[DFT-LDA] Pd6AlSb (Amm2, orthorhombic): D(E) averaged from about 0.4 eV below to about 0.4 eV above E_F = 0.462 states/eV per atom
[EAM (force field)] TiPt7 (P-6m2, hexagonal): single-crystal elastic constant C44 = 37.15 GPa, polycrystalline Poisson's ratio ν (Hill average) = 0.397, longitudinal acoustic velocity (polycrystalline average) = 4.091 km s⁻¹, polycrystalline shear wave velocity = 1.694 km s⁻¹, Debye temperature from elastic constants = 229.3 K
[r2SCAN meta-GGA] Cu9NTe3 (Pm-3m): polycrystalline Poisson's ratio ν (Hill average) = 0.435, longitudinal acoustic velocity (polycrystalline average) = 3.665 km s⁻¹, polycrystalline shear wave velocity = 1.242 km s⁻¹, Debye temperature from elastic constants = 167.6 K
[r2SCAN meta-GGA] AgHgPS4 (I-4, tetragonal): calculated band gap = 1.73 eV; vs experiment: AgHgPS4 (Pc): band gap = 2.63 eV (optical band gap)
[r2SCAN meta-GGA] FeCo4AgGa2 (P4/mmm, tetragonal): calculated band gap = 0.00 eV
[PET-OMat-S (machine-learned potential)] TiMnIrNi (P4_2/mmc, tetragonal): V/N = 13.4 A^3/atom
[optB88-vdW] PbZn5Se6 (P3m1, trigonal): calculated band gap = 0.47 eV
[evGW@r2SCAN] Sc6TeO12 (R-3), at 4 GPa: calculated direct band gap = 6.934 eV, median photon energy of the optical transitions = 11.50 eV
[HSE06 hybrid DFT] Ag5Li3 (P4/mmm), -1% biaxial strain in the (110) plane: calculated band gap = 0.00 eV
[DFT-LDA] YAgCuSn (F-43m, cubic) (remark: doubtful): avg. Fermi velocity v_F = 8.812 10⁵ m/s
[PBEsol+DMFT] InMnGaF6 (P312, trigonal): maximum dynamically screened moment of a d shell in the paramagnetic state = 4.917 μB, largest instantaneous d-shell magnetic moment = 4.926 μB
[BEEF-vdW] Fe7Ni3 (C2/m, monoclinic): calculated band gap = 0.00 eV
[DFT-LDA] NaIn3As2Se2 (P-4m2, tetragonal), at the lattice parameters of CuIn3As2Se2: calculated band gap = 0.60 eV
[DFT (PBEsol)] Sn4Se3Te, sheet: formation enthalpy = -0.30 eV per atom
[optB88-vdW] Sc7Pd2Te2 (Imm2, orthorhombic) (remark: doubtful: it includes the strain energy of another functional's geometry): formation enthalpy = -0.80 eV per atom
[r2SCAN meta-GGA] CaIn2SiO6 (Cc, monoclinic), under an applied pressure of 2 GPa: calculated band gap = 2.79 eV
[SevenNet-l3i5 (machine-learned potential)] MgZn3S2Se2 (R3m, rhombohedral): single-crystal elastic constant C44 = 17.11 GPa, polycrystalline Poisson's ratio ν (Hill average) = 0.341, longitudinal acoustic velocity (polycrystalline average) = 4.669 km s⁻¹, polycrystalline shear wave velocity = 2.291 km s⁻¹, Debye temperature from elastic constants = 270.8 K
[MACE-MPA-0 (machine-learned potential)] In3Al3P2As4 (P3m1, trigonal): V/N = 25.3 A^3/atom
[DFT (PBEsol)] CoNi8 (I4/mmm, tetragonal): net magnetization = 0.75 μ_B/atom
[vdW-DF-C09] Y2Fe3RuGe4 (C222, orthorhombic): net magnetization = 0.15 μ_B/atom
[RPA@r2SCAN] BSF (Amm2, orthorhombic): formation enthalpy = -1.56 eV per atom
[DFT-LDA] In2HfSiO7 (Cm, monoclinic), [001] axis strained by +1.6%, remaining dimensions unchanged: calculated direct band gap = 2.616 eV
[MACE-MPA-0 (machine-learned potential)] Ca3CePd4 (P4/mmm, tetragonal): formation enthalpy = -0.68 eV per atom
[DFT (PBEsol)] D019 Mn3Ga (P6_3/mmc, hexagonal), under an applied pressure of 4 GPa (remark: not the ground state): D(E) averaged from about 0.2 eV below to about 0.2 eV above E_F = 1.478 states/eV per atom, spin polarisation in the vicinity of the Fermi level = 59.37 %, maximum site-projected spin moment = 0.975 μB; vs experiment: Mn3Ga (D0_19, P63/mmc) at ambient pressure: ordered moment = 2.4 μB (for Mn)